{"compound": "MgPb3Zn2Te6", "space_group": "P3m1", "system": "on the lattice of MgCd3Zn2Te6", "method": "DFT (LDA)", "remark": "doubtful", "D(E) averaged from about 0.4 eV below to about 0.4 eV above EF [states/eV per atom]": 0.098}
{"compound": "InAlSb2", "space_group": "P3m1", "system": "+2% uniaxial strain along [11-20], other dimensions held", "method": "PET-OMAD-S (machine-learned potential)", "strain energy per atom [meV/atom]": 2.973, "uniaxial stress (tension positive) [GPa]": 1.496}
{"compound": "Hf2CN", "space_group": "R-3m", "method": "rSCAN", "D(E) averaged from about 0.2 eV below to about 0.2 eV above EF [states/eV per atom]": 0.214, "⟨vF⟩ [10⁵ m/s]": 9.304}
{"compound": "Sn2FeNbO6", "space_group": "Pmm2", "system": "+0.8% uniaxial strain along [010]", "method": "rev-vdW-DF2", "distance from Sn to its farthest first-shell neighbor [angstrom]": 2.666, "mean transverse strain ε_trans [%]": -0.357}
{"compound": "MnFe2Ni9", "space_group": "P-3m1", "method": "DFT-PBEsol", "magnetization M [Bohr magnetons per atom]": 1.20}
{"compound": "lanthanum aluminum germanide", "space_group": "I41md", "system": "+1.5% uniaxial strain along [110]", "method": "DFT-PBE", "cell parameter a [angstrom]": 4.408, "unit cell dimension c [angstrom]": 14.82, "density ρ [g/cm^3]": 5.503, "mean NN distance [angstrom]": 2.754, "d_min(Al–first shell) [angstrom]": 2.481, "distance from Al to its farthest first-shell neighbor [angstrom]": 2.521, "experiment": "unstrained LaAlGe (I41md): a = 4.336, c = 14.828 Å (diffraction)"}
{"compound": "SiGe7", "space_group": "Amm2", "method": "DFT-PBEsol", "V/N [A^3/atom]": 22.6}
{"compound": "wurtzite gallium(III) nitride", "space_group": "P63mc", "system": "+2% biaxial strain in the (0001) plane", "method": "PET-OMAD-S (machine-learned potential)", "strain energy per atom [meV/atom]": 11.21, "average in-plane normal stress (+ tensile, − compressive) [GPa]": 7.549}